When Cs2O (R-3m) is measured, the volume is 33.10 Å³/atom (diffraction). Within PBE, rhombohedral Cs2O [R-3m] is found to have an average volume per atom of 39.0 A^3/atom.

A neutral missing Al atom in tetragonal LiAl [I41/amd] (under -0.75% of biaxial strain in the (001) plane, 32-atom cell, Al-rich) was studied in AM05, where its E_f equals 0.93 eV.

An isolated sheet of monoclinic ZrPtSe3Te [Cm] (1 layer) was studied in rev-vdW-DF2 (remark: doubtful), where its workfunction equals 4.61 eV.

Within HSE06@PBE, N substituting for O (site 4 of 4) in monoclinic LaYNb2O8 [C2] (1 in 16) is found to have a theoretical largest eigenvalue gap in the neighborhood of the Fermi level of 2.772 eV, a theoretical E_LUMO − E_HOMO of 2.085 eV, a total magnetization of the cell of 1 μB and a maximum spin magnetic moment on a single atom of 0.245 μB.

A (100) slab of orthorhombic GaB2N3 [Imm2] (8.2 Å film) was studied in LDA, where its electron affinity χ equals 4.05 eV.

Within PBE, the (100) surface of TaMnSi4 [C2/m] (11.7 Å film) is found to have a γ_surf of 1.49 J m-2.

Within PBEsol, HfTi2N3 [Immm] is found to have a mass density of 8.692 g cm⁻³, a mean nearest-neighbour distance of 2.126 Å, a unit cell dimension a of 3.056 Å, a lattice parameter b of 4.321 Å, a lattice parameter c of 9.151 Å and a mean Hf–neighbor distance (6 nearest neighbors) of 2.178 Å.

Within PBEsol, a (10-10) slab of trigonal CsRbCl2 [P-3m1] (8.0 Å film) is found to have an electron affinity χ of 1.71 eV.

Bi substituting for Sn (next to 2 Au and 4 Cu) in monoclinic AuCu3Sn4 [P2/m] (1 in 16) was studied in PET-MAD-S 1.6 (machine-learned potential), where its ΔE_sub equals 0.27 eV.

Within PBEsol0, N substituting for O (next to 3 Na and 1 Te) in trigonal Na2TeO [P31m] (11.1% N) is found to have a total magnetization of the cell of 1 μB and a maximum spin magnetic moment on a single atom of 0.502 μB.

In experiments on Sn (I41/amd), the mean surface energy is 0.685 J/m² (solid-vapour, at the melting point). Within PBE, a (110) slab of beta-Sn (8.2 Å film) (remark: doubtful: it includes the strain energy of another functional's geometry) is found to have a γ_surf of 0.47 J m-2.

A neutral missing H atom (site 2 of 2) in orthorhombic Mg3CdH5F3 [Amm2] (24-atom cell) was studied in PBEsol, where its mean radial displacement of the defect's first coordination shell (positive outward) equals -0.045 Å and its displacement d_max of the most displaced host atom equals 0.173 Å.

Within PBEsol, monoclinic MgZn2CdO4 [Pm] is found to have a hole conductivity effective mass (directional harmonic mean) of 0.492 mₑ, a shear modulus (VRH average) of 27.53 GPa, a modulus of elasticity (Hill average) of 76.45 GPa, an ω_max(Γ) of the simulation cell of 587.2 cm-1, a mixing enthalpy with respect to Amm2 MgZn3O4 and Amm2 MgCd3O4 of 19.04 meV atom⁻¹ and a VRH Poisson's ratio of 0.389.

Within r²SCAN, a (100) slab of orthorhombic TiWO5 [Pmn21] (9.4 Å film) is found to have a VBM depth below vacuum of 6.84 eV.

Within PBE+D3, a sheet of Sb2Se3 is found to have a VBM depth below vacuum of 5.88 eV.

Ru2IrAg [Pmmm] was studied in PBE, where its unit cell dimension a equals 2.715 Å, its lattice parameter b equals 3.899 Å and its lattice parameter c equals 5.642 Å.